Calculated properties

crystal; symmetry; case; measured; functional; remark; result
AlGa2PSb2; I-4m2; -; -; GGA-PBEsol; without LO-TO splitting; top zone-centre optical mode 351 cm^-1
LuGaTe3; Cmc21; -; -; r2SCAN+rVV10; -; cell volume per atom 32.9 Å³/atom
NbSnS2Se2; P-3m1; -; -; vdW-DF3-opt1; -; cell volume per atom 21.9 Å³/atom
Mg3Ta2NbPt6; Cmmm; -; -; r²SCAN; -; cell volume per atom 15.8 Å³/atom
Ni4PdPt3; I4/mmm; -; -; GGA-PBEsol; -; lowest optical phonon frequency at Γ (imaginary shown as negative) 53.30 cm^-1
chalcopyrite CuGaSe2; -; +1% biaxial strain in the (100) plane; unstrained CuGaSe2 (I-42d): volume 21.76 Å³/atom (293 K, diffraction); r2SCAN+D4; -; cell volume per atom 21.7 Å³/atom
LiBeZrAu; F-43m; -; -; r2SCANh; -; theoretical VBM–CBM gap 1.44 eV
In2PdNi; P4/mmm; -; -; GGA-PBEsol; -; enthalpy of formation -0.30 eV per atom
ordered Hg0.5Zn0.5S; Pna21; -; -; GGA-PBEsol; -; enthalpy of formation -0.51 eV per atom
Ga6N2P3As; P3m1; -; -; PET-MAD-S 1.6 (machine-learned potential); -; cell volume per atom 17.5 Å³/atom
LiSrZnF6; P312; -; -; WC; -; theoretical VBM–CBM gap 0.00 eV
BaAlGaO4; P1; -; -; SevenNet-0 (machine-learned potential); -; enthalpy of formation -2.67 eV per atom
CsOsF6; R-3m; -; -; PBEsol+U; -; lowest optical phonon frequency at Γ (imaginary shown as negative) -49.84 cm^-1
SrThCl6; R-3; -; -; SG4; -; enthalpy of formation -2.20 eV per atom
Zn7Se4S2Te; Cm; -; -; Stillinger-Weber (force field); -; cell volume per atom 22.8 Å³/atom
TiPd2; I4/mmm; -; -; SOGGA11; -; cell volume per atom 15.7 Å³/atom
ZnCd2STe2; I-4m2; -; -; GGA-PBEsol; -; "elastic stiffness coefficient c33 64.67 GPa; elastic stiffness coefficient c44 24.39 GPa; polycrystalline Poisson's ratio ν (Hill average) 0.341; polycrystalline longitudinal elastic wave velocity v_l 3.653 km s⁻¹; polycrystalline transverse sound velocity 1.797 km s⁻¹; Debye characteristic temperature from elastic data 195.9 K"
NaLi5O6; Cm; -; -; r²SCAN; -; "average electronic part of the relative permittivity 2.627; directionally averaged long-wavelength refractive index 1.621"
MoW2Co; Ama2; -; -; SevenNet-0 (machine-learned potential); -; "polycrystalline transverse sound velocity 2.351 km s⁻¹; Debye characteristic temperature from elastic data 322.1 K"
Ru2CuAl3; Cmmm; on the lattice of Ru2AuAl3; -; r²SCAN; -; lowest optical phonon frequency at Γ (imaginary shown as negative) 125.8 cm^-1
zinc-blende BeS; -; -; -; GAM; -; cell volume per atom 14.9 Å³/atom
Ta2NbAsP2; Cc; -; -; GGA-PBEsol; -; enthalpy of formation -0.91 eV per atom
Ca3Zn; Pm-3m; -; -; r²SCAN; without LO-TO splitting; top zone-centre optical mode 221 cm^-1
NbPd6Ga; P4/mmm; -; -; MACE-MPA-0 (machine-learned potential); -; lowest optical phonon frequency at Γ (imaginary shown as negative) 96.47 cm^-1